First-principles data

formula, symmetry, case, method, remark, result, experimental value
Sc4Ta2O11, P-1, -, r2SCAN meta-GGA, -, effective mass of electrons 2.49 m_0, -
In5GaTe8, I-4, at 1.5 GPa, DFT (PBEsol), -, density of states within about 0.4 eV of the Fermi energy 0.263 states/eV per atom, -
Li2CdSTe, P3m1, -, r2SCAN meta-GGA, -, formation energy from the elements -1.0 eV atom⁻¹, -
iron gallium oxide Fe2Ga2O5, P-3m1, ferromagnetically ordered, HSE06 hybrid DFT, -, density of states within about 0.4 eV of the Fermi energy 0.135 states/eV per atom; spin polarization near the Fermi level -88.17 %; largest local spin magnetic moment μ_spin 3.646 μB, -
β-cristobalite SiO2, I-42d, [100]–[001] shear strain: +4.5%, SG4, -, effective mass of electrons 0.56 m_0, "SiO2 (amorphous): electron mass 0.5 m_e (film, tunnelling effective mass, thermally grown thin oxide, Fowler-Nordheim tunnelling)"
bismuth phosphide BiP, R-3m, under 0.5 GPa pressure, RPA@r2SCAN, doubtful: it includes the strain energy of another functional's geometry, enthalpy relative to the C2/m phase 93.07 meV/atom, -
Se, R-3m, under 2 GPa pressure, vdW-DF3-opt1, -, calculated band-gap energy 0.0 eV, "Se (gray, helical chains, P3121) at ambient pressure: band gap 1.84 eV"
CoP2O6, P-31m, in the unit cell of CoAs2O6, DFT (PBEsol), -, Hill-averaged shear modulus G_H 65.17 GPa; Young's modulus (Voigt–Reuss–Hill average) 159.7 GPa; elastic stiffness c11 275.5 GPa; elastic stiffness c12 85.97 GPa; elastic stiffness c13 11.47 GPa; elastic stiffness c33 159.6 GPa, -
Zr3O, R32, -, r2SCAN meta-GGA, -, formation energy from the elements -1.6 eV atom⁻¹, -
Na2H11PO8, Pmn21, uniaxial [100] strain of +1.5%, rVV10, -, lowest zone-center optical phonon frequency (negative if imaginary) 56.03 cm^-1, -
Rb2CoF4, I4/mmm, "+2% uniaxial strain along [110], other dimensions held", HSE06 hybrid DFT, -, largest local spin magnetic moment μ_spin 2.788 μB, -
C4H10O, P1, at 3 GPa, vdW-DF3-opt1, -, volume 6 Å³/atom, "C4H10O (P1) at ambient pressure: volume 7.99 Å³/atom (110 K, diffraction)"
Pb2SiO4, Pnma, under 2.5 GPa pressure, HSE06 hybrid DFT, -, calculated band-gap energy 4.2 eV, -
ScIrRu2 intermetallic, P4/mmm, -, r2SCAN meta-GGA, -, formation energy from the elements -0.3 eV atom⁻¹, -
Cs2PbCl2At2, I4/mmm, -, PET-MAD-S 1.6 (machine-learned potential), -, lowest zone-center optical phonon frequency (negative if imaginary) 28.87 cm^-1, -
Ba4Sr6NiPd, Pmmm, -, DFT (PBEsol), -, formation energy from the elements -0.1 eV atom⁻¹, -
Nb8Mo6FeNi intermetallic, Fmmm, under 9 GPa pressure, r2SCAN meta-GGA, -, volume 16 Å³/atom, -
ZrTaGa4 intermetallic, P6/mmm, in the unit cell of ZrScGa4, HSE06 hybrid DFT, -, density of states within about 0.2 eV of the Fermi energy 0.509 states/eV per atom, -
ZrSc2Pt3Cd3 intermetallic, Amm2, -, DFT (PBEsol), -, volume 19 Å³/atom, -
strontium copper hydride Sr2CuH6, P-3m1, -, r2SCAN meta-GGA, -, density of states within about 0.2 eV of the Fermi energy 0.208 states/eV per atom, -
ZrTa3Si3Ge, Pm, -, SG4, -, volume 16 Å³/atom, -
sodium manganese arsenide NaMnAs2, I4/mmm, under 1.5 GPa pressure, GAM, -, total magnetic moment per atom 0.0 μ_B/atom, -
Ba2Ca2Hg2AsPBi2, Cm, -, r2SCAN meta-GGA, -, formation energy from the elements -0.9 eV atom⁻¹, -
ErNiGa5, P4/mmm, -, SevenNet-0 (machine-learned potential), -, elastic stiffness c44 21.20 GPa; Voigt-Reuss-Hill Poisson ratio ν_VRH 0.357; longitudinal wave speed c_L in a polycrystal 3.736 km s⁻¹; isotropic aggregate V_S 1.762 km s⁻¹; Θ_D (elastic) 227.3 K, -